Simulation summary

Pb2AsI [R-3m] | DFT-r2SCAN | volume per atom: 33.3 A^3/atom
rhombohedral Cd4SSe2Te [R3m, rhombohedral], +2% biaxial strain parallel to (10-10) | DFT-HSE06 | volume per atom: 30.2 A^3/atom
SrPdAg4 [P-6m2] | DFT-r2SCAN | volume per atom: 20.8 A^3/atom
monoclinic ZrSe3 [P21/m, monoclinic], +2% strain applied along the [010] axis | r2SCAN+D3(BJ) | volume per atom: 24.2 A^3/atom [expt.: unstrained ZrSe3 (P21/m): volume = 23.89 Å³/atom (diffraction)]
tetragonal ordered Mg0.5Zn0.5O [P4/mmm, tetragonal], -1% strain applied along the [110] axis | DFT-r2SCAN | volume per atom: 9.5 A^3/atom
HfNi5 [Cmmm], +1.5% biaxial strain in the (100) plane | PET-OMAD-S (machine-learned potential) | volume per atom: 11.9 A^3/atom
orthorhombic Cd2Mg2SeTe3 [Fmm2, orthorhombic] | DFT-PBEsol | volume per atom: 32.0 A^3/atom
monoclinic ordered Si0.5Ge0.5 [P21, monoclinic] | DFT-PBEsol | volume per atom: 19.0 A^3/atom
InAlPSb [Pmm2] | PET-OMat-S (machine-learned potential) | volume per atom: 27.8 A^3/atom
SrGaB2O6 [R-3] | DFT-PBEsol | volume per atom: 11.3 A^3/atom
trigonal Al3PSb2 [P3m1, trigonal] | PET-OMAD-S (machine-learned potential) | volume per atom: 26.0 A^3/atom
tetragonal ordered Mg0.5Hg0.5Se [I-42d, tetragonal] | AM05 | volume per atom: 27.7 A^3/atom